DFT results

r2SCAN meta-GGA predicts that the (100) surface of Ag5SbS4 in Cc has a surface energy of 0.28 J/m².

r2SCAN meta-GGA predicts that Pd$_8$InTe$_2$ in P4mm has a formation energy of -0.34 eV per atom.

linear response in PBEsol predicts that ScZrRu$_2$ in Fm-3m has an electron-phonon coupling λ of 0.13.

r2SCAN meta-GGA predicts that orthorhombic barium disilicide has a lattice thermal conductivity in its best direction at 300 K by the Boltzmann equation in r2SCAN of 1.59 W/(m K) and a rise in the lattice thermal conductivity in r2SCAN at 300 K with one isotope of each element of 0.34 %.

HSE06 hybrid DFT predicts that zinc-blende indium antimonide in F-43m has a computed least direct gap of 0.26 eV. Experiment gives it a band gap of 0.17 eV (ZnS type, 298 K).

r2SCAN with independent particles and HSE06's gap, where absorption reaches 1 per μm gives InO(OH) in Pmn21 a photon energy at which absorption reaches 1 per μm of 3.85 eV.

HSE06 hybrid DFT predicts that thortveitite-type yttrium disilicate has a computed band gap of 6.59 eV.

r2SCAN meta-GGA predicts that the (001) Co$_2$CuGe$_2$ surface in Pmma has a surface energy of 1.59 J/m².

r2SCAN meta-GGA predicts that Mg$_4$Pd$_3$Cu in R-3m has a net magnetic moment of 0.00 μB per atom.

r2SCAN+rVV10 gives defect chalcopyrite cadmium indium telluride a lattice thermal conductivity along a at 300 K by the Boltzmann equation in r2SCAN of 2.59 W/(m K), a lattice thermal conductivity along b at 300 K by the Boltzmann equation in r2SCAN of 2.59 W/(m K), a lattice thermal conductivity along c at 300 K by the Boltzmann equation in r2SCAN of 2.83 W/(m K), a free path beyond which half of the heat is carried at 300 K by the Boltzmann equation in r2SCAN of 54.8 nm, a mean lattice thermal conductivity with one isotope of each element at 300 K by the Boltzmann equation in r2SCAN of 2.70 W/(m K) and a share of the heat-carrying phonons' scattering that is by four-phonon collisions at 300 K by the Boltzmann equation in r2SCAN of 13.1 %. Measurements on CdIn2Te4 (I-4) find a thermal conductivity of 1.2 W/(m K) (300 K).

anisotropic Eliashberg theory in r2SCAN gives AlB2-type ScB2 in P6/mmm a superconducting temperature by anisotropic Eliashberg theory in r2SCAN, with any correction for spin-orbit coupling of 0.2 K.

r2SCAN meta-GGA gives Tl$_2$MnSnTe$_4$ in I-42m a largest atomic moment of 4.41 μB, a magnetisation of 0.00 T and a lead of parallel spins over the best other order of -14 meV per magnetic atom.